At the r²SCAN level, SiO2 [P6422] (-1.6% biaxial strain in the (0001) plane) shows a volume of 13.5 Å³ per atom. Experimentally, unstrained SiO2 (P6222) has a volume of 13.23 Å³/atom (diffraction). At the GGA-PBE level, RbAu [Pm$\bar{3}$m] ((001)-plane biaxial strain: +2.25%) shows a calculated band gap of 0.44 eV. According to GGA-PBEsol, NaSi [C2/c] ((001)-plane biaxial strain: +0.8%) has a volume of 23.2 Å³ per atom. As measured, unstrained NaSi (C2/c) has a volume of 24.23 Å³/atom (293 K, diffraction). According to MS2, ordered InGa$_{0.5}$Al$_{0.5}$O$_{3}$ [P$\bar{6}$m2] (-4.5% equibiaxial strain in (0001), other strain components zero) has a calculated band gap of 2.45 eV. At the GGA-PBEsol level, BaAlGaO$_{3}$H$_{2}$ [P$\bar{6}$2c] (same cell size and shape as BaAlGaO$_{3}$F$_{2}$) shows a mean distance to the nearest neighbour of 1.926 Å and a mean distance from the H site to its 2 nearest neighbours of 2.051 Å. At the PBE+D3(BJ) level, ordered MoS$_{1.75}$Se$_{0.25}$ [Cm] shows a mean distance from the Mo site to its 6 nearest neighbours of 2.415 Å. At the PBE+D3(BJ) level, ordered Cd$_{0.25}$Hg$_{0.75}$Br$_{2}$ [P$\bar{4}$2m] ((001)-plane biaxial strain: -1%) shows a lattice constant a of 5.853 Å, a lattice constant c of 11.58 Å, a density of 5.665 g/cm³, a mean distance to the nearest neighbour of 2.650 Å, a shortest distance from Br to its first shell of neighbours of 2.630 Å and a longest distance from Br to its first shell of neighbours of 2.665 Å. According to GFN1-xTB (tight binding), InGaAlP$_{3}$ [Cc] has a volume of 23.1 Å³ per atom. According to GGA-PBE, ordered Sn$_{0.5}$Ge$_{0.5}$Sb$_{2}$S$_{4}$ [Cm] has a formation energy of -0.20 eV per atom. According to GGA-PBEsol, YInGa$_{4}$Al$_{2}$N$_{8}$ [Pm] (-1.2% uniaxial deformation along [100]) has a volume of 12.3 Å³ per atom. According to GGA-PBEsol, ordered ZnS$_{0.5}$Se$_{0.5}$ [P3m1] (uniaxial ε_[0001] = +1%, ε$_{⊥}$ = 0) has a hole mass (harmonic mean over directions) of 0.332 m_e, an energy relative to the unstrained cell of 0.713 meV/atom and a uniaxial stress, positive in tension of 1.309 GPa. At the GFN1-xTB (tight binding) level, 2H-WSe$_{2}$ (uniaxial ε_[0001] = -4.5%, ε$_{⊥}$ = 0) shows a calculated band gap of 0.73 eV. When unstrained WSe2 (2H, P63/mmc) is measured, the band gap is 1.3 eV (time-resolved ARPES). According to GGA-PBEsol, NbCo2Pt [P4/mmm] has a bulk modulus of 267 GPa. At the DFT-LDA level, zinc-blende GaP [F-43m] shows a volume of 19.7 Å³ per atom. Experiment gives GaP (F-43m) a volume of 20.24 Å³/atom (diffraction). At the GGA-PBE level, a sheet of MoTe$_{2}$ shows a density of states within about 0.4 eV of the Fermi level of 0.300 states/eV per atom. At the GGA-PBEsol level, La$_{2}$CoCuSb$_{4}$ [P$\bar{4}$m2] ((001)-plane biaxial strain: -1.5%) shows a calculated band gap of 0.00 eV.